Calculations on orthorhombic Ca2AgN (space group No. 63) with r2SCAN yield an average volume per atom of 20.2 A^3/atom.

Calculations on Zn substituting for Si in stishovite (SiO2) (space group P42/mnm) (1 in 8) with PBEsol+D3 (remark: doubtful: it includes the strain energy of another functional's geometry) yield a substitution energy E_sub of 7.80 eV.

With HSE06, we obtain for Ca(Cu) in beta-CuCNS (space group No. 186) (1-in-8 replacement) (remark: doubtful: the moment doesn't fit the electron count, so bands are partly filled on this k-mesh) a computed largest E_g near the Fermi energy of 3.007 eV, a computed gap between the highest occupied and lowest unoccupied levels of 0.000 eV, a M_tot per cell of 0.889 μ_B and a max. atomic spin moment m_s of 0.027 μ_B. Measurements on undoped CuCNS (P63mc) find a band gap of 3.6 eV.

Calculations on neutral Vac(Y) in trigonal YAgAl (space group No. 157) (54 atoms per supercell, pure elements as reference) with r2SCAN+D3(BJ)-ATM yield a defect formation enthalpy ΔH_f of 3.06 eV.

With rSCAN, we obtain for a (001)-oriented surface of monoclinic ordered Ge0.4Si0.6 (space group No. 15) (H-terminated 15.5 Å slab) a computed energy band gap of 1.15 eV.

With r2SCAN, we obtain for a (100) slab of CsBi2F7 (film thickness ~7 Å, plane indexed on the ordered lattice) a VBM depth below vacuum of 6.72 eV.

Calculations on an ultrathin sheet of Sb3AsS6 with HSE06 (remark: doubtful: it relaxed to a cell whose proportions differ from the given one's by over 8%) yield a VBM depth below vacuum of 5.96 eV.

Calculations on Sn(Sb) in hexagonal Sr3BSbO3 (space group No. 194) (1-in-6 replacement) with BEEF-vdW yield a M_tot per cell of 1 μ_B and a max. atomic spin moment m_s of 0.237 μ_B.

Calculations on CuAgN2C2O2 (space group P-1) with HSE06+D3(BJ) yield a median of the energy distribution of optical transitions of 6.347 eV.

With PET-OMat-S (machine-learned potential), we obtain for triclinic W4Mo4CoNi (space group No. 1) a highest Γ-point phonon frequency of the simulation cell of 234.8 cm⁻¹ and a formation energy referenced to the Cm phases of W2Mo2Co and W2Mo2Ni of 0.198 meV/atom.

Calculations on neutral Vac(Se) (site 2 of 8) in monoclinic ordered Mg0.5Zn0.5Se (space group No. 8) (simulation box of 32 atoms) with r2SCAN yield a mean radial displacement of the defect's first coordination shell (positive outward) of -0.165 angstrom and a greatest distance moved by any host atom of 0.814 angstrom.

Calculations on neutral Vac(Nb) in monoclinic Ca2CrNbO6 (space group No. 14) (simulation box of 40 atoms) with PBEsol (remark: not the ground state) yield a M_tot per cell of 7 μ_B and a max. atomic spin moment m_s of 1.608 μ_B.

With HSE06, we obtain for Pb(Pt) in hexagonal Pt2B (space group No. 194) (1-in-16 replacement) a substitution energy E_sub of 0.93 eV.

With WC, we obtain for the (11-20) surface of Ti4BiN2S (space group P-6m2) (4.8 Å film) an E_vac − E_F of 3.55 eV.

Calculations on a (0001)-oriented surface of hexagonal Rb2KAs (space group No. 194) (10.7 Å thin film) with PBEsol yield a VBM depth below vacuum of 2.00 eV.

Calculations on hexagonal Au3Cu (space group No. 194) with WC yield a formation energy of 0.00 eV/atom. When Au3Cu (phase not stated) is measured, the formation enthalpy is -16.1 kJ/mol, or -0.0417 eV/atom (298 K).